First-principles data

We ran r2SCAN on Zn4AlPS4 (#82) and found that its magnetic moment per atom is 0.00 μB per atom. When 1T-nickel ditelluride is calculated with r2SCAN+rVV10, the magnetic moment per atom is 0.00 μB per atom. We ran r2SCAN+rVV10 on magnesium molybdate (MgMoO4) (#15) and found that its magnetic moment per atom is 0.00 μB per atom. We ran r2SCAN+rVV10, averaged at 300 K on CaLu2Po4 (P2/m) and found that its ⟨mh*⟩ is 0.35 m_e. When MgCu2-type ZrW2 is calculated with r2SCAN, the calculated band gap is 0.00 eV. Experiment gives it a band gap of 0 eV (a metal, no gap). We ran r2SCAN+rVV10 on PdBr2F (Immm) and found that its heat of formation is -0.73 eV/atom. When CaLa3ON3 (R3m) is calculated with GW (G₀W₀@r2SCAN), the calculated band gap is 2.13 eV. We ran r2SCAN, from the optical spectrum on K9Ca3Rh4Si4 (P4/nmm) and found that its Drude plasma energy ħω_p is 2.81 eV. When LiZn3SbSe2 (#44) is calculated with a calculation of effective masses (r2SCAN on HSE06's structure, without spin-orbit coupling), the minimum eigenvalue of the hole effective-mass tensor is 0.15 m_e, the maximum eigenvalue of the hole effective-mass tensor is 19.23 m_e, the vertical energy spacing from the valence band edge to the next band below is 1.33 eV, the smallest vertical gap to the next band up among states near the conduction band edge is 1.54 eV, the closest approach in energy of the top valence band to the next lower band around the VBM is 0.21 eV and the mean m* of the heavier charge carrier (r²SCAN) is 0.39 m_e. We ran r2SCAN with the coupling to phonons on YSn4As5 (#87) and found that its γ (r2SCAN) is 11.60 mJ/(mol K²). We ran r2SCAN on RbTlZrCl6 (#216) and found that its calculated smallest direct gap is 3.94 eV. We ran r2SCAN on ZnH2C4O6 (#5) and found that its volume per atom is 11.2 Å³/atom. We ran r2SCAN with independent particles and HSE06's gap, at long wavelengths on Hg2Mo2O7 (P-1) and found that its static birefringence Δn (IPA) is 0.300 and its static refractive index in the independent-particle approximation is 2.21. We ran r2SCAN+rVV10 on Cs2LiScCl6 (#225) and found that its volume per atom is 26.3 Å³/atom. Experiment gives Cs2LiScCl6 (R-3m) a volume of 27.66 Å³/atom (diffraction). We ran r2SCAN on tritin tetraoxide (Sn3O4) (#14) and found that its electron effective mass is 0.62 m_e. When BaHf(BO3)2 (#148) is calculated with r2SCAN, the calculated smallest direct gap is 5.42 eV.